Computed values

crystal & symmetry & case & method & result & experiment \\
\hline
CdCl2-type NiCl2 & R-3m & +2% biaxial strain in the (0001) plane & LDA (VWN) & largest spin moment on one atom 1.420 μB & unstrained NiCl2 (R-3m): ordered moment = 2.11 μB (for Ni) \\
GeSi4C4Sn & R3m & +1.6% biaxial strain in (0001), no Poisson relaxation & DFT (PBE) & mean distance to the nearest neighbour 1.981 Å; shortest distance from Si to its first shell of neighbours 1.857 Å; longest distance from Si to its first shell of neighbours 2.023 Å & - \\
Ge5Si3 & P3m1 & - & PET-OMat-S (machine-learned potential) & lowest optical phonon at the zone centre (negative if imaginary) 53.66 cm⁻¹ & - \\
RbGaCrO4 & Imm2 & - & DFT (r2SCAN) & net moment 0.3 μB per atom & - \\